Simulation summary

MoGeSi in P4/mmm | DFT (PBE) | density of electronic states g(E) within roughly 0.2 eV on either side of the Fermi level: 0.160 states/eV per atom
SnS, sheet | HSE06@PBE | E_vac − E_VBM: 4.66 eV
HfZr3S8 in P-43m | DFT (r2SCAN) | electron effective mass m*: 0.51 m_0
WZ GaAs, ε_biax = +1.5% in the (0001) plane | Tersoff (force field) | lowest q = 0 optical phonon frequency ν_opt (minus sign if imaginary): 99.50 cm⁻¹
Ag3Ni2Sr in P6/mmm | DFT (PBEsol) (remark: doubtful) | density of electronic states g(E) within roughly 0.2 eV on either side of the Fermi level: 0.554 states/eV per atom
Ru5Nb2Ta2Ti in P4/mmm, ε_biax = +3% in the (001) plane | DFT (PBE) | volume: 16.0 Å3/atom
B3 AlSb | PBE+D3(BJ) | volume: 29.0 Å3/atom; vs experiment: volume = 28.86 Å³/atom (diffraction)
B2NAs in P3m1 | DFT (PBE) (remark: doubtful) | density of electronic states g(E) within roughly 0.2 eV on either side of the Fermi level: 0.039 states/eV per atom
AlCuS2 in Pmn21 | AM05 (remark: doubtful: it includes the strain energy of another functional's geometry) | formation energy: -0.65 eV atom⁻¹
Ga2InLuO6 in P-3m1, ε_biax = -3% in the (0001) plane | PBE+D3 | volume: 11.7 Å3/atom
In6AlPAs6 in Cm | DFT (PBEsol) | formation energy: -0.23 eV atom⁻¹
Al3Ga2P3As2 in R3m, +2.25% axial strain in the [0001] direction | DFT (PBE) | a-axis length: 3.942 angstrom | lattice parameter c: 49.58 angstrom | theoretical density: 3.458 g/cm^3 | avg. NN distance r_NN: 2.425 angstrom | minimum first-shell coordination distance d_min of As: 2.449 angstrom | distance from arsenic to the furthest atom in its first coordination sphere: 2.521 angstrom